First-principles data

With a Pourbaix diagram (r²SCAN, with tabulated energies of ions and oxides), we obtain for Ta2MgSr3O9 [P-3m1] (pH: 7) a ΔG_pbx (pH 7, 1.23 V) of 0.19 eV/atom, an atomic fraction lost to dissolution or gas evolution at pH 7 and 1.23 V (excluding O and H) of 58 % and a volume of oxygen-bearing solid decomposition products relative to the original volume at 1.23 V and pH 7 of 0.5.
Calculations on TiMgLa2O6 [P21/c] (pH: 7) with a Pourbaix diagram (r²SCAN, with tabulated energies of ions and oxides) yield a ΔG_pbx (pH 7, 1.23 V) of 0.16 eV/atom, an atomic fraction lost to dissolution or gas evolution at pH 7 and 1.23 V (excluding O and H) of 75 % and a volume of oxygen-bearing solid decomposition products relative to the original volume at 1.23 V and pH 7 of 0.3.